Calculated properties

Crystal; Symmetry; Functional; Result; measured
Bi2NiGaO6; P4mm; r2SCAN+U; "D_calc 8.62 g/cm^3; total density of states (TDOS) at EF 0.161 per eV per atom"; -
vanadium iron beryllium phosphide (V2FeBeP2); Pccm, no. 49; r2SCAN+rVV10; mean atomic volume 11.1 Å³ per atom; -
Mn3GaAs; P4/nmm; r2SCAN; "D_calc 6.79 g/cm^3; E_coh 3.38 eV/atom; total density of states (TDOS) at EF 0.527 per eV per atom"; -
SrBiO2Cl; Cmcm, no. 63; HSE06; calculated Eg^dir 4.64 eV; band gap 3.5 eV (powder)
V2BC; Cmcm, no. 63; r2SCAN; "modulus of elasticity in shear 193.7 GPa; Young modulus 473 GPa"; -
lithium cobalt selenide (LiCoSe2); I-42d, no. 122; r2SCAN+rVV10; mean atomic volume 21.6 Å³ per atom; -
KNiAs; P4/nmm; r2SCAN; ΔEf -0.38 eV/atom; -
Li2BaMnV2O8; P-3, no. 147; r2SCAN+U; mean atomic volume 12.5 Å³ per atom; volume 12.64 Å³/atom (293 K, diffraction)